First-principles data

Formula; Space group; Case; Functional; Remark; Result; lab value
Ba2EuNbO6; I4/m; molybdenum on the niobium site, substituted fraction x = 1/4; DFT (PBEsol); -; "a-axis lattice constant 5.946 Å; unit-cell parameter c 8.561 Å; ⟨d⟩ from the doped site to its 6 NNs 1.929 Å; per-atom volume change ΔV/V_0 0.098 %"; -
MgCoZn12; C2/m; neutral zinc monovacancy (site 2 of 4), 28-atom cell, chemical potentials of the pure elements; DFT (PBEsol); -; defect formation enthalpy ΔH_f 0.49 eV; -
Ta2RhAl3; P6_3/mmc; niobium on the tantalum site, substituted fraction x = 1/12; hybrid DFT (HSE06); -; ΔE_sub -0.14 eV; -
Hf2Au8Zn (001) surface; Immm; film thickness 6.3 Å; DFT (r2SCAN); -; work function φ 4.41 eV; -
Zr2N2O (101) surface; I4/mmm; film thickness 7.5 Å; hybrid DFT (HSE06); -; theoretical electronic band gap 3.39 eV; -
HfZrW4; F-43m; -; hybrid DFT (HSE06); -; formation energy -0.15 eV/atom; -
RbCdBiBr2Cl4; C2; -; hybrid DFT (HSE06); -; enthalpy of mixing ΔH_mix from the P312 end members RbCdBiBr6 and RbCdBiCl6 0.055 meV atom⁻¹; -
IrCuIn4; Fmmm; iron on the copper site, substituted fraction x = 1/4; PET-OMat-S (machine-learned potential); -; ΔE_sub 0.44 eV; -
Mn6Cu5AuGa6; P-62m; middle pair; PBEsol+DMFT; -; "maximum PM-phase persistent d-shell moment 3.189 μB; largest instantaneous d-shell magnetic moment 3.412 μB"; -
Sc2GeS; R-3m; -; PET-OMat-S (machine-learned potential); -; lowest zone-center optical phonon frequency (negative if imaginary) 175.6 cm^-1; -
LiO; P4_2/mnm; -; MACE-MPA-0 (machine-learned potential); -; volume 10.2 Å3/atom; LiO (P63/mmc): volume = 8.37 Å³/atom (diffraction)
Fe3Al2Si; P6_3/mmc; neutral aluminum monovacancy, 36-atom supercell; PBEsol+DMFT; -; "maximum PM-phase persistent d-shell moment 1.103 μB; largest instantaneous d-shell magnetic moment 1.960 μB"; -
Sc8C3N; R-3m; neutral nitrogen monovacancy, 48-atom cell, chemical potentials of the pure elements; DFT (PBEsol); -; defect formation enthalpy ΔH_f 4.38 eV; -
BaCa3Ru4O12; Pm; -; SevenNet-0 (machine-learned potential); -; volume 12.3 Å3/atom; -
CoNi3Pt4; P1; -; DFT (r2SCAN); -; volume 13.2 Å3/atom; -
Au5Ag6Sn; Immm; -; r2SCAN+SOC; doubtful: it includes the strain energy of another functional's geometry; formation energy -0.05 eV/atom; -